Simulation summary

## InN, (10-10) film, about 12 Å thick, with Ga for the outermost In
LDA results
valence band maximum below the vacuum level: 5.84 eV

## CsYAg8 (010) surface [C2/m], d_slab = 9.4 Å
PBE results
specific surface energy: 0.51 J/m2

## In4TeSe2S [Pm], two-dimensional structure, number of layers: 2
PBEsol+D3(BJ) results
remark: doubtful
valence band maximum below the vacuum level: 5.70 eV

## Ga2Al3AsSb4 (100) surface [Imm2], d_slab = 4.3 Å
LDA results
conduction band minimum below the vacuum level: 4.23 eV

## Fe3CoNi8 [Pmmm], Al(Ni) defect (site 2 of 5), Al doping level: 6.25%
PBEsol results
unit cell dimension a: 3.501 Å
cell parameter along the b axis: 3.546 Å
lattice constant c: 10.34 Å
⟨d⟩ from the doped site to its 12 NNs: 2.487 Å
relative change in volume per atom: 1.154 %

## wurtzite beryllium telluride (11-20) surface [P6_3mc], d_slab = 4.0 Å
PBE results
mean distance to the closest neighbouring atom: 2.360 Å
slab thickness between the outermost nuclei: 2.275 Å
minimum distance between any two atoms: 2.360 Å

## Cd3Hg2S3Se2 [R3m], (11-20) surface, 8.6 Å film
PBE results
valence band maximum below the vacuum level: 5.70 eV

## SnHgSeTe [R3m], sheet, 4 layers
PBE+D3(BJ) results
cleavage energy: 0.37 J/m2

## C16 Al2Cu (101) surface, d_slab = 3.8 Å
PBE+D4 results
remark: doubtful: it includes the strain energy of another functional's geometry
specific surface energy: 1.58 J/m2

## ordered AlSe0.5S0.5 (100) surface [Pmn2_1], d_slab = 5.6 Å
r2SCAN results
valence band maximum below the vacuum level: 5.18 eV

## ε-indium monoselenide, V(Se) (q = 0) defect (site 1 of 2), 32-atom host supercell, Se-rich regime
PET-OMat-S+D3(BJ) (machine-learned potential) results
defect formation energy: 2.37 eV

## TaW2N3 [P-6m2], V(W) (q = 0) defect, 24 atoms per supercell
PBE results
average nearest-neighbor outward relaxation at the defect site: 0.046 Å
max. displacement of host atoms: 0.097 Å

## hcp nickel [P6_3/mmc]
LDA results
density of states within about 0.2 eV of the Fermi energy: 2.054 states/eV per atom
spin polarisation in the vicinity of the Fermi level: -83.80 %
maximum atom-resolved spin moment: 0.664 μ_B
measured: Ni (Fm-3m): ordered moment = 0.6 μB (for Ni, reduced to saturation at 0 K)

## tetragonal iron telluride, V(Fe) (q = 0) defect, 32 atoms per supercell
rev-vdW-DF2 results
average nearest-neighbor outward relaxation at the defect site: -0.040 Å
max. displacement of host atoms: 0.109 Å

## YCI [C2/m], sheet, 2 layers
rev-vdW-DF2 results
density of states within about 0.2 eV of the Fermi energy: 0.299 states/eV per atom

## black arsenic, two-dimensional structure, number of layers: 2
PBE+D3(BJ) results
mean distance to the closest neighbouring atom: 2.477 Å
thickness between the outermost atoms: 7.820 Å
mean interlayer distance: 5.396 Å

## NaLiCu2O4 [P-1]
PBE results
effective mass of electrons: 0.78 m_e

## ordered In0.5Ga0.5Sb (11-20) surface [P3m1], d_slab = 11.1 Å
PBE results
valence band maximum below the vacuum level: 4.49 eV

## calcite CaCO3 [R-3c]
r2SCAN results
theoretical band gap: 5.73 eV

## Hf2Zr2C3N [R-3m], O(i) (q = 0) defect, relative to the pure elements, supercell of 32 atoms
MACE-MPA-0 (machine-learned potential) results
defect formation energy: 0.23 eV

## CoCuAl3 (11-20) surface [P3m1], d_slab = 4.0 Å
PBEsol results
density of states within about 0.2 eV of the Fermi energy: 0.775 states/eV per atom

## ordered AlP0.5As0.5 [P-4m2]
PBE results
formation energy: -0.55 eV atom⁻¹

## Ca3Ag3As2P [P-62m]
SevenNet-0 (machine-learned potential) results
bulk modulus: 57 GPa

## MnFePdNi (100) surface [Ama2], d_slab = 6.5 Å
PET-OMat-S (machine-learned potential) results
specific surface energy: 1.61 J/m2

## ordered Sc0.5In0.5N [P4/mmm]
LDA results
remark: doubtful
directional harmonic mean hole mass ⟨1/mh*⟩⁻¹: 0.515 m_e

## NbMoN2 (11-20) surface [P-6m2], d_slab = 7.2 Å
PET-OMAD-S (machine-learned potential) results
specific surface energy: 2.41 J/m2

## LaLiOS [P4/nmm], Hf(La) defect, Hf doping level: 12.5%
PBE results
total spin magnetic moment of the cell: 1.001 μ_B

## ordered In0.5Al0.5N (100) surface [Pna2_1], d_slab = 8.6 Å
PBE results
specific surface energy: 1.56 J/m2

## LaNiAlSb [Pmn2_1]
PBE results
formation energy: -0.52 eV atom⁻¹

## Heusler Co2MnGa (110) surface [Fm-3m], d_slab = 8.0 Å
r2SCAN results
magnetic moment per atom: 1.35 μ_B/atom

## RbKCu2O4 [Amm2]
PBEsol results
softest optical mode frequency at q = 0 (negative if unstable): 76.62 1/cm

## ZrMoS4 [P-6m2]
LDA results
density of states within about 0.4 eV of the Fermi energy: 0.195 states/eV per atom